Formula  Symmetry  Method  Remark  Result  experiment
monoclinic La2 O7 Ti2  P2_1  r²SCAN+D3  -  ε(0) 56.4  static permittivity = 47 ((110) layered perovskite, at microwave frequency)
NiAs-type NiS  -  r²SCAN, Reuss's bound at 300 K  -  incompressibility 108 GPa  bulk modulus = 156 GPa (NiAs type, isothermal, powder XRD)
ilmenite FeTiO3  R-3  revPBE+D3, under hydrostatic pressure  -  incompressibility 187 GPa  bulk modulus = 177 GPa (high-pressure X-ray diffraction)
monoclinic Ba2 Cu3 Na1 S5  C2/m  PBE+D3  -  length of lattice vector a 16.339 Å; cell parameter along the b axis 5.447 Å; cell length c 10.287 Å; β angle 98.44 deg  -
rock-salt BaS  Fm-3m  r²SCAN+D3  -  length of lattice vector a 6.393 Å  a = 6.381 Å (NaCl (B1) type)
L12 ZrRh3  Pm-3m  rev-vdW-DF2  -  enthalpy of formation -0.71 eV atom⁻¹  -
α-Sm  R-3m  r²SCANh  4f moments left out  spin magnetic moment of Sm 0.29 μ_B  ordered moment = 0.1 μB (rhombohedral, for Sm)
rock-salt PbSe  Fm-3m  BLYP  of the electrons alone, at long wavelengths  refractive index 4.23; n_max − n_min 0.000  refractive index = 4.6 (at 3000 nm)
hydroxyl topaz (Al2SiO4(OH)2)  Pnma  vdW-DF3-opt2  -  volume per atom 8.2 A^3/atom  -
rock-salt RbI  -  BEEF-vdW  -  orientation-averaged shear modulus G 5.23 GPa; tensile modulus (isotropic) 13.3 GPa; orientation-averaged Poisson's ratio 0.273; stiffness matrix element C11 23.8 GPa; stiffness matrix element C12 2.8 GPa; stiffness matrix element C13 2.8 GPa  shear modulus = 4.9 GPa (polycrystal, 298 K), Young's modulus = 13 GPa (polycrystal, 298 K), Poisson's ratio = 0.303 (isotropic average of measured elastic constants), C11 = 25.6 GPa (rock-salt, single crystal, 300 K), C12 = 3.4 GPa
NdPO4  P21/c  r²SCAN0  4f levels left out  calculated band-gap energy 8.71 eV  -
tetragonal Ba1 Mn2 P2  I4/mmm  optB88-vdW  -  incompressibility 57 GPa  -
A7 Sb  -  PBEsol  -  compressional wave velocity v_p 3.58 km/s; transverse speed of sound 2.14 km/s; Debye temperature T_D 217 K  longitudinal speed of sound = 3140 m/s (α-As type), transverse speed of sound = 1.73 km/s (293 K), Debye temperature = 200 K (rhombohedral, 298 K, calorimetric)
tetragonal BiOBr  -  HSEsol  -  top Γ-point phonon frequency ν_max with the long-range dipole-dipole (LO-TO) correction 547 cm⁻¹  -
triclinic Ag1 Bi1 P2 S6  P-1  HSEsol  -  enthalpy of formation -0.33 eV atom⁻¹  -
wurtzite-derived BeSiN2  -  PBE+D3  -  volume per atom 8.3 A^3/atom  volume = 8.36 Å³/atom (diffraction)